At the HSE12 level, Zr4GaSi [I422] (pressure: 1.5 GPa) shows a cell volume per atom of 19.6 A^3/atom.
At the r²SCAN+D3(BJ) level, Mo3S4Se2 [Cm] shows a cell volume per atom of 18.7 A^3/atom.
At the PBEsol level, TiAuAl [P6_3/mmc] shows a cell volume per atom of 15.9 A^3/atom.
According to MACE-MPA-0 (machine-learned potential), Ta3Mo5 [Imm2] (pressure: 8 GPa) has a cell volume per atom of 16.1 A^3/atom.
At the LDA level, VNbO4 [Cmm2] (parallel magnetic moments) shows a cell volume per atom of 10.5 A^3/atom.
At the SevenNet-0 (machine-learned potential) level, Li2YScS4 [P2/m] shows a cell volume per atom of 19.3 A^3/atom.
According to SevenNet-l3i5 (machine-learned potential), NbCo6Cu5 [Cmmm] has a cell volume per atom of 11.8 A^3/atom.
At the PBEsol level, magnesium metasilicate [P2_1/c] shows a cell volume per atom of 10.5 A^3/atom. Measurements on MgSiO3 (Pbca) find a volume of 10.43 Å³/atom (diffraction).
At the HISS level, AgZnBi [C2/m] (+1.2% biaxial strain in the (010) plane) shows a cell volume per atom of 23.7 A^3/atom.
At the PBEsol level, ordered Hf2In0.5Ga0.5N [P-6m2] shows a cell volume per atom of 15.7 A^3/atom.
According to PBEsol, MgCu4P2 [P4_2/mnm] has a cell volume per atom of 13.3 A^3/atom.
At the PBEsol level, PdFeOTe [Pmmn] (parallel magnetic moments) shows a cell volume per atom of 15.5 A^3/atom.
At the PET-OMat-S (machine-learned potential) level, alpha-cristobalite germanium oxide [P4_12_12] shows a cell volume per atom of 15.7 A^3/atom. Experimentally, GeO2 (P42/mnm) has a volume of 9.26 Å³/atom (diffraction).
At the r²SCAN level, Ti2Ta2W2C3 [C2/m] shows a cell volume per atom of 13.0 A^3/atom.
According to r²SCAN+rVV10, stannite CZGeSe [I-42m] has a cell volume per atom of 21.5 A^3/atom. When Cu2ZnGeSe4 (I-42m) is measured, the volume is 21.73 Å³/atom (diffraction).
According to PBEsol, Fe7Si2O12 [C2/c] has a cell volume per atom of 10.0 A^3/atom.
According to WC, cubic antiperovskite Ca3GeO [Pm-3m] has a cell volume per atom of 20.4 A^3/atom. Experimentally, it has a volume of 21.14 Å³/atom (diffraction).
At the BKS (force field) level, SiO2 [I41/amd] (-0.5% uniaxial strain along [100]) shows a cell volume per atom of 20.5 A^3/atom. Experimentally, unstrained SiO2 (P3121) has a volume of 12.58 Å³/atom (diffraction).
At the r²SCAN level, ordered Cs0.5Rb0.5CuF3 [I422] shows a cell volume per atom of 15.3 A^3/atom.
At the PBEsol level, Ba3Ge4 [Immm] (pressure: 1.5 GPa) shows a cell volume per atom of 28.6 A^3/atom. When Ba3Ge4 (Cmmm) at ambient pressure is measured, the volume is 31.12 Å³/atom (diffraction).
According to PBEsol, antiperovskite Li3SeH ((111) biaxial strain, ε = +0.5%) has a cell volume per atom of 12.2 A^3/atom.
At the r²SCAN level, ordered AgBS1.5Se0.5 [P1] (P1 chemical order, 42% hetero-pairs) shows a cell volume per atom of 16.8 A^3/atom.
According to PBEsol, ScCu5Au4 [C2/m] has a cell volume per atom of 14.6 A^3/atom.
At the r²SCAN level, ordered Mg0.5Zn0.5Ge0.5Si0.5As2 [I-4] (+1.2% uniaxial deformation along [110]) shows a cell volume per atom of 23.1 A^3/atom.
At the PET-OMat-S (machine-learned potential) level, ScAgTiSe4 [Imma] shows a cell volume per atom of 24.2 A^3/atom.
According to HISS, L21 MnCo2Ge ((111) biaxial strain, ε = -1%) (remark: doubtful) has a cell volume per atom of 13.6 A^3/atom.
According to HSE06+D3, Hf2Zr2Se7Te [Pm] (+1.5% uniaxial strain along [100]) has a cell volume per atom of 26.7 A^3/atom.
At the PBEsol level, hcp elemental ruthenium ((0001) biaxial strain, ε = -1.6%) shows a cell volume per atom of 13.0 A^3/atom. Measurements on unstrained Ru (P63/mmc) find a volume of 13.57 Å³/atom (diffraction).
According to PBEsol, Nb2TiN3 [Immm] has a cell volume per atom of 10.1 A^3/atom.
According to WC, zinc telluride [P6_422] ((11-20) biaxial strain, ε = -3.6%) has a cell volume per atom of 24.8 A^3/atom. Experimentally, unstrained ZnTe (F-43m) has a volume of 28.22 Å³/atom (diffraction).
At the PBEsol level, Np2Te5 [P4_2/nmc] shows a cell volume per atom of 27.6 A^3/atom.
According to MACE-MPA-0 (machine-learned potential), Mg3HfTi2Ag6 [Cmmm] (-1% uniaxial deformation along [100]) (remark: doubtful: it relaxed to a cell whose proportions differ from the given one's by over 8%) has a cell volume per atom of 18.3 A^3/atom.